Calculated properties

| Compound | Space group | Theory | Cell volume per atom [Å3/atom] | lab value |
|---|---|---|---|---|
| VCo3 | P63/mmc | PBE0 | 12.6 | VCo3 (P6/mmm): volume = 11.21 Å³/atom (diffraction) |
| Mo2S3 | P2_1/m | DFT-r2SCAN | 16.7 | volume = 16.48 Å³/atom (diffraction) |
| Ni2P | P-62m | r2SCANh | 10.7 | volume = 11.17 Å³/atom (diffraction) |
| Cu12Sb4S13 tetrahedrite | - | PBE+D3 | 18.3 | volume = 19.00 Å³/atom (295 K, diffraction) |
| Tl2Cu2SnS4 | Ibam | OFR2 | 22.2 | volume = 22.58 Å³/atom (175 K, diffraction) |
| YbB6 | Pm-3m | BEEF-vdW | 10.1 | - |
| CsMnBr3 | P63/mmc | PBE+U | 35.6 | volume = 32.76 Å³/atom (diffraction) |
| cubic NbC | - | optB86b-vdW | 11.2 | volume = 11.16 Å³/atom (diffraction) |
| Pb3(B3O7)(NO3) | Pnma | SCAN | 13.5 | volume = 13.46 Å³/atom (293 K, diffraction) |
| Al | - | LAK | 15.8 | volume = 16.60 Å³/atom (diffraction) |
| KSi2P3 | C2/c | r2SCAN+D3 | 22.1 | volume = 22.44 Å³/atom (296 K, diffraction) |
| PdCrO2 delafossite | - | r2SCAN+rVV10 | 11.0 | - |
| YbAl2 | Fd-3m | r2SCANh | 20.3 | - |
| Bi2CdS4 | C2/m | r2SCAN+D3 | 24.3 | - |
| BaTi4O9 | Pmmn | DFT-HSE06 | 12.4 | - |
| InSb2Se4Br | C2/m | r2SCANh | 28.7 | volume = 27.35 Å³/atom (293 K, diffraction) |
| KB6 | Pm-3m | vdW-DF-cx | 10.7 | - |
| magnetoplumbite (PbFe12O19) | - | DFT (LDA) | 8.9 | volume = 10.44 Å³/atom (diffraction) |
| orthorhombic CaZrO3 | Pnma | HSEsol | 12.6 | volume = 12.87 Å³/atom (diffraction) |
| GaAs | - | r2SCAN+D4 | 22.5 | volume = 22.59 Å³/atom (diffraction) |
| vulcanite CuTe | Pmmn | optB88-vdW | 23.5 | volume = 21.37 Å³/atom (diffraction) |
| RbY(TeO3)2 | Pnma | vdW-DF-cx | 17.3 | volume = 17.90 Å³/atom (298 K, diffraction) |
| calcite (CaCO3) | - | PBE+D3 | 12.4 | volume = 12.29 Å³/atom (298 K, diffraction) |
| CaZnOS | P6_3mc | vdW-DF3-opt2 | 17.2 | - |